{"formula": "monoclinic GePdPtSi", "sg": "P21/m, no. 11", "xc": "PBE", "mean distance between the palladium site and the 8 closest atoms [Å]": 2.662}
{"formula": "α-PbO2-type SnO2", "sg": "Pbcn", "case": "-2% biaxial strain in the (010) plane", "xc": "PET-MAD-S 1.6 (machine-learned potential)", "V/N [Å^3/atom]": 11.6, "measured": "unstrained SnO2 (P42/mnm): volume = 11.91 Å³/atom (diffraction)"}
{"formula": "trigonal Ge2Sc2Se5", "sg": "P-3m1, no. 164", "xc": "rev-vdW-DF2", "hole effective mass (harmonic mean over directions) [m_e]": 0.689}
{"formula": "orthorhombic BrIn", "sg": "Cmcm, no. 63", "case": "+2% [100] uniaxial strain, lateral dimensions fixed", "xc": "rev-vdW-DF2", "remark": "without LO-TO splitting", "highest optical phonon frequency at Γ [cm-1]": 95}
{"formula": "MoReSe4", "sg": "P-6m2", "case": "at 1.5 GPa", "xc": "optB88-vdW", "electronic density of states near the Fermi level (within about 0.2 eV) [states/eV per atom]": 0.519}
{"formula": "CrOBr", "case": "sheet, -1.5% biaxial strain in its plane", "xc": "optB86b-vdW", "ionization potential [eV]": 5.15}
{"formula": "tetragonal ordered In0.5Ga0.5YN2", "sg": "P-42m, no. 111", "xc": "PBEsol", "calculated bandgap [eV]": 0.38}
{"formula": "cubic GeNiSi", "sg": "F-43m, no. 216", "case": "+2% (001) biaxial strain, out-of-plane dimension fixed", "xc": "PBEsol", "average nearest-neighbor distance [Å]": 2.430, "minimum distance from Ge to its nearest neighbors [Å]": 2.430, "d_max from Ge to its first coordination shell [Å]": 2.430}
{"formula": "trigonal ordered MgS0.875Se0.125", "sg": "P3m1, no. 156", "case": "uniaxially strained by +0.5% along [0001]", "xc": "PET-OMat-S (machine-learned potential)", "energy difference ΔE with respect to the unstrained lattice [meV atom⁻¹]": 0.118, "uniaxial stress (+ tensile, − compressive) [GPa]": 0.333}
{"formula": "orthorhombic Si11Sn", "sg": "C222, no. 21", "xc": "r2SCAN", "electronic density of states near the Fermi level (within about 0.4 eV) [states/eV per atom]": 0.341}
{"formula": "cubic NiPtSi", "sg": "F-43m, no. 216", "xc": "PBE", "electronic density of states near the Fermi level (within about 0.2 eV) [states/eV per atom]": 0.638, "⟨vF⟩ [10⁵ m/s]": 6.415}
{"formula": "orthorhombic ordered Cd0.75Zn0.25S", "sg": "Cmmm, no. 65", "xc": "AM05", "V/N [Å^3/atom]": 18.9}
{"formula": "trigonal Al2InP3", "sg": "P3m1, no. 156", "case": "lattice fixed to that of InAl2As3", "xc": "PBEsol", "average nearest-neighbor distance [Å]": 2.475, "mean distance between the phosphorus site and the 4 closest atoms [Å]": 2.519}
{"formula": "fcc Pt", "xc": "PBEsol", "bulk modulus B [GPa]": 284, "measured": "bulk modulus = 276 GPa (fcc, 298 K, annealed)"}
{"formula": "cubic ordered Si0.5Sn0.5", "sg": "Fm-3m, no. 225", "xc": "GFN1-xTB (tight binding)", "V/N [Å^3/atom]": 19.6}
{"formula": "cubic F2Pb", "sg": "Fm-3m, no. 225", "xc": "PBE", "remark": "without LO-TO splitting", "highest optical phonon frequency at Γ [cm-1]": 239, "measured": "highest zone-centre phonon = 257 cm⁻¹ (300 K, Raman scattering)"}